DFT results

LAK gives Sn3Si7 (space group I-4m2) (remark: doubtful: it includes the strain energy of another functional's geometry) a formation energy per atom of 0.19 eV/atom.
MACE-MPA-0 (machine-learned potential) predicts that hexagonal KO3PZn4 (space group P-6m2, #187) has a formation energy per atom of -1.03 eV/atom.
Experimentally, CSi (P63mc) has a formation enthalpy of -66.6 kJ/mol (4H). vdW-DF-C09 gives 4H-CSi a formation energy per atom of -0.26 eV/atom.
PBE+D4 gives monoclinic AuLiSe2 (space group C2/c, #15) a formation energy per atom of -0.37 eV/atom.
PET-OMat-S (machine-learned potential) gives rhombohedral Co3In2S2 (space group R-3m, #166) a formation energy per atom of -0.36 eV/atom.
DFT (LDA) predicts that hexagonal HfN2Ti (space group P-6m2, #187) has a formation energy per atom of -2.08 eV/atom.
rev-vdW-DF2 gives TaPtTe4 (space group P2/m) a formation energy per atom of -0.18 eV/atom.
MACE-MPA-0 (machine-learned potential) gives orthorhombic In2NPSr4 (space group Amm2, #38) a formation energy per atom of -0.60 eV/atom.
DFT-PBE predicts that monoclinic GaN3ScY (space group Pm, #6) has a formation energy per atom of -1.11 eV/atom.
When AsLi3O4 (Pmn21) is measured, the formation enthalpy is -1702 kJ/mol (298 K, Barin's thermochemical tables). DFT (r2SCAN) predicts that tetragonal AsLi3O4 (space group I4/mmm, #139) (remark: doubtful: it includes the strain energy of another functional's geometry) has a formation energy per atom of -1.89 eV/atom.
Measurements on Nb2O5 (phase not stated) find a formation enthalpy of -462.96 kcal/mol (298 K). DFT-PBEsol predicts that orthorhombic Nb2O5 (space group Pmm2, #25) has a formation energy per atom of -2.69 eV/atom.
PET-OMAD-S (machine-learned potential) gives GaAlP2 (space group P-4m2) a formation energy per atom of -0.48 eV/atom.
DFT-PBE predicts that trigonal BInSb2 (space group P3m1, #156) has a formation energy per atom of 0.44 eV/atom.
PBE+U gives triclinic Au4MnO6W (space group P-1, #2) a formation energy per atom of -1.14 eV/atom.
DFT-PBEsol predicts that LiCuSi (space group P-62m) (remark: doubtful: it includes the strain energy of another functional's geometry) has a formation energy per atom of -0.13 eV/atom.
DFT-PBEsol predicts that orthorhombic Au4In7Sb (space group Amm2, #38) has a formation energy per atom of -0.22 eV/atom.